Computed values

According to DFT-PBEsol, lanthanum lutetium oxide (LaLuO3) (P21/m, no. 11) has a volume of 14 Å³ per atom.
At the DFT-PBEsol level, hafnium(III) nitride (HfN) (P63/mmc, no. 194) shows a volume of 12 Å³ per atom. Experiment gives HfN (Fm-3m) a volume of 11.53 Å³/atom (diffraction).
At the DFT-PBEsol level, zirconium orthogermanate (ZrGeO4) (P21/c, no. 14) shows a volume of 11 Å³ per atom. When ZrGeO4 (I41/a) is measured, the volume is 10.41 Å³/atom (diffraction).
At the DFT (r2SCAN) level, Sn4Ge3Si5 (Cm) shows a volume of 27 Å³ per atom.
According to AM05, bismuth antimonide (BiSb) (P2/c, no. 13) (+1% equibiaxial strain in (001)) has a volume of 34 Å³ per atom.
According to MACE-MPA-0 (machine-learned potential), the indium lead silicide InPbSi (P63/mmc, no. 194) (0.5 GPa) has a volume of 25 Å³ per atom.
According to r²SCAN+D3(BJ), NbWSSe3 (P3m1, no. 156) has a volume of 21 Å³ per atom.
According to PET-OMAD-S (machine-learned potential), the lead hafnium niobium oxide Pb2HfNbO6 (P4/mmm, no. 123) (P4/mmm ordered phase, 33% dissimilar pairs) has a volume of 14 Å³ per atom.
At the SevenNet-0 (machine-learned potential) level, Nb3MoCo12 (P4/mmm) (+1% biaxial strain in the (001) plane) shows a volume of 12 Å³ per atom.
According to CHGNet 0.3.0 (machine-learned potential), the barium palladium antimonide BaPd2Sb2 (P4/mmm, no. 123) (-1% equibiaxial strain in (001)) has a volume of 26 Å³ per atom.
According to RPBE, Pb2SeTe (P3m1, no. 156) has a volume of 43 Å³ per atom.
According to DFT-PBEsol, zinc-blende SnC (F-43m) has a volume of 16 Å³ per atom.
At the SevenNet-0 (machine-learned potential) level, Mn3Ca2Ba2HgO8 (P4/mmm, no. 123) shows a volume of 17 Å³ per atom.
At the DFT-PBE level, the lithium cadmium manganese oxide Li2CdMn3O8 (R-3m, no. 166) shows a volume of 11 Å³ per atom.
At the DFT-PBE level, the strontium aluminum silicide SrAl2Si2 (P-3m1, no. 164) (6 GPa) shows a volume of 21 Å³ per atom.
According to PBE+D3(BJ), ReMoS2Se2 (P-6m2, no. 187) has a volume of 19 Å³ per atom.